DFT results

formula & symmetry & measured & functional & incompressibility [GPa] \\
\hline
Nb$_{2}$B & I4/m, No. 87 & - & r2SCAN & 224 \\
Pt$_{2}$Cu$_{3}$ & I4/mmm, No. 139 & - & r2SCAN & 202 \\
Cr$_{3}$VO$_{6}$ & R32, No. 155 & - & r2SCAN+U+rVV10 & 236 \\
Zn2ZrMo4N8 & P2/c & - & r2SCAN & 269 \\
Re$_{6}$RuPt & P$\bar{6}$m2, No. 187 & - & r2SCAN & 365 \\
Tl$_{2}$SiTe$_{2}$Se & P2$_{1}$/c, No. 14 & - & r2SCAN+rVV10 & 22 \\
calcium metaborate & P6$_{3}$, No. 173 & - & r2SCAN & 167 \\
ScSb3Te6 & R-3m & - & r2SCAN+D4 & 27 \\
TlPbAl$_{3}$SiO$_{8}$ & Pc, No. 7 & - & r2SCAN & 71 \\
U2V2C3 & C2/m & - & r2SCAN & 185 \\
CoNi$_{2}$Ga$_{2}$Ge & Amm2, No. 38 & - & PBEsol & 159 \\
RbKZn$_{3}$Te$_{4}$ & Ima2, No. 46 & - & r2SCAN+rVV10 & 23 \\
InSn$_{5}$Te$_{4}$ & I4/mmm, No. 139 & - & r2SCAN & 43 \\
CuAu$_{2}$O$_{4}$ & P2$_{1}$/c, No. 14 & - & r2SCAN+U & 100 \\
Cs$_{2}$RbCa$_{2}$Mo$_{2}$O$_{8}$(AsO$_{4}$) & C2/c, No. 15 & - & r2SCAN & 45 \\
LiLa3Y3Al3Se14 & P1 & - & r2SCAN+rVV10 & 55 \\
CaNiC & P4$_{2}$/mmc, No. 131 & - & r2SCAN & 100 \\
Pb$_{4}$TeF$_{6}$ & R$\bar{3}$m, No. 166 & - & r2SCAN+rVV10 & 68 \\
PdSeS & Cc, No. 9 & - & r2SCAN+rVV10 & 63 \\
Ca3OsN3 & Cmcm & - & r2SCAN & 96 \\
ordered NiSb$_{0.5}$As$_{0.5}$ & Pmmn, No. 59 & - & r2SCAN & 134 \\
Th3PaC4 & Cmmm & - & r2SCAN & 148 \\
lithium phosphide & Pm$\bar{3}$n, No. 223 & Li3P (hexagonal Na3As-type, P63/mmc): bulk modulus = 30 GPa (powder, 300 K, XRD pressure-volume data) & r2SCAN+rVV10 & 46 \\
Ti$_{2}$AlC MAX phase & - & bulk modulus = 139.6 GPa (polycrystal, 298 K, resonant ultrasound spectroscopy) & r2SCAN & 147 \\